Compound; Space group; Case; Theory; ΔG_pbx (pH 7, 1.23 V) [eV per atom]; Fraction of atoms, not counting oxygen and hydrogen, that pass into solution or the gas phase at pH 7 and a potential of 1.23 V [%]; Volume of oxygen-bearing solid decomposition products relative to the original volume at 1.23 V and pH 7
Bi2CrTi4; I4/mcm, no. 140; pH: 7; a Pourbaix diagram (r2SCAN+rVV10, with tabulated energies of ions and oxides); 6.75; 14; 1.5
awaruite (Ni3Fe); -; pH: 7; a Pourbaix diagram (r2SCAN, with tabulated energies of ions and oxides); 2.68; 62; 0.8
AlMn3V2; P-3m1, no. 164; pH: 7; a Pourbaix diagram (r2SCAN, with tabulated energies of ions and oxides); 6.03; 25; 1.9
MnTa2; I4/mmm, no. 139; pH: 7; a Pourbaix diagram (r2SCAN, with tabulated energies of ions and oxides); 8.14; 0.00; 2.4
Cd2GeO4; R-3, no. 148; pH: 7; a Pourbaix diagram (r2SCAN, with tabulated energies of ions and oxides); 0.12; 100; 0.0
ScAl3N4; Pmn21; pH: 7; a Pourbaix diagram (r2SCAN, with tabulated energies of ions and oxides); 3.12; 50; 1.9